DFT results

## TiMo [C2/m], (110) surface, 9.8 Å film
LDA results
N(E) within ~0.2 eV of EF: 1.209 states/eV per atom

## ordered YSc1.5In0.5N3 [Cm], In_i⁰ center, periodic cell with 24 atoms
PBEsol results
displacement d_max of the most displaced host atom: 2.640 Å

## antiperovskite Sr3PbO [Pm-3m]
PBEsol results
heat of formation: -1.53 eV per atom

## Mg2ZrO4 [Imma], neutral Zr vacancy, 28-atom cell, from the pure elements
r2SCAN results
remark: doubtful: it includes the strain energy of another functional's geometry
defect formation enthalpy ΔHf: 16.06 eV

## MnP-type PdSi, (0 1 0) surface, slab thickness = 8.6 Å
r2SCAN results
workfunction: 4.76 eV

## ordered Ga0.5Al0.5Sb [P-4m2]
r2SCAN results
computed Eg: 0.72 eV

## nickel gallium arsenide Ni2GaAs [Pmc2_1]
PBEsol results
remark: without LO-TO splitting
ω_max(Γ): 284 cm-1

## lead oxide PbO, free-standing 2D crystal
PBE results
lattice constant a: 4.050 Å
thickness d from the bottommost to the topmost atom: 2.389 Å

## Li6CuAl [P-6m2], Ag substituting for Li (site 1 of 2), 5.56% Ag
r2SCAN results
N(E) within ~0.4 eV of EF: 0.343 states/eV per atom

## MnCoNi6 intermetallic [P4/mmm], Mn_Co⁰ center, periodic cell with 32 atoms
r2SCAN results
N(E) within ~0.4 eV of EF: 0.725 states/eV per atom
spin polarization near the Fermi level: -56.88 %
total spin moment ms of the cell: 41.68 μ_B
largest atomic spin magnetic moment: 3.615 μ_B

## gallium nitride GaN, film with its surfaces parallel to the (110) planes, thickness t ≈ 11 Å
PBE0@PBE results
computed Eg: 3.48 eV

## CdGeP2 [R3m], In_Ge center, 1 of 7 replaced
LDA results
remark: doubtful: it includes the strain energy of another functional's geometry
substitutional energy: -0.60 eV

## BiSbTe3, Vac_Sb⁰ center in a sheet, periodic cell with 20 atoms
PBE results
remark: doubtful
workfunction: 4.36 eV

## MoSeTe [P-6m2], Mo_Te⁰ center, relative to the pure elements, supercell of 24 atoms
PET-MAD-S 1.6 (machine-learned potential) results
remark: doubtful: it includes the strain energy of another functional's geometry
defect formation enthalpy ΔHf: 3.59 eV

## calcium fluoride CaF2, film with its surfaces parallel to the (010) planes, roughly 7 Å in thickness, outermost F sites occupied by Cl
PBE results
VBM depth below vacuum: 8.03 eV

## zinc-blende AlP [F-43m], (110) surface, 7.7 Å film
HSE06 results
computed Eg: 2.09 eV
expt.: bulk AlP (F-43m): band gap = 2.5 eV (4 K, excitonic edge of the indirect gap)